Calculated properties

1. cubic HfIn (space group Pm-3m): PBEsol (remark: without LO-TO splitting) top optical phonon 149 cm⁻¹
2. cubic PtTaRu2 (space group Fm-3m): PBE density 15.56 g/cm³, mean distance to the nearest neighbour 2.716 Å, lattice constant a 6.273 Å, mean distance from the Pt site to its 8 nearest neighbours 2.716 Å
3. cubic LiI: PBEsol (remark: without LO-TO splitting) top optical phonon 159 cm⁻¹ [measured: LiI (Fm-3m): highest zone-centre phonon 144 cm⁻¹ (film, far-infrared transmission)]
4. rhombohedral Li2FeMn3O8 (space group R-3m): PBE+U energy of formation -2.00 eV per atom
5. W2Se3Te (space group P3m1), +1% biaxial strain in the (0001) plane: PBE+D3(BJ) volume 21.2 Å³ per atom
6. monoclinic ordered Zr0.5Ti0.5GeSi (space group C2), (001) biaxial strain, ε_∥ = +3%, ε_⊥ = 0: rSCAN theoretical band gap 0.00 eV
7. orthorhombic In3GaNSb3 (space group Pmm2): PBE density 5.745 g/cm³, mean distance to the nearest neighbour 2.594 Å, lattice constant a 4.221 Å, lattice constant b 4.376 Å, lattice constant c 12.42 Å, mean distance from the N site to its 4 nearest neighbours 2.315 Å
8. Ag3ClBr2 (space group P-3m1): GFN1-xTB (tight binding) elastic constant C33 57.87 GPa, elastic constant C44 17.65 GPa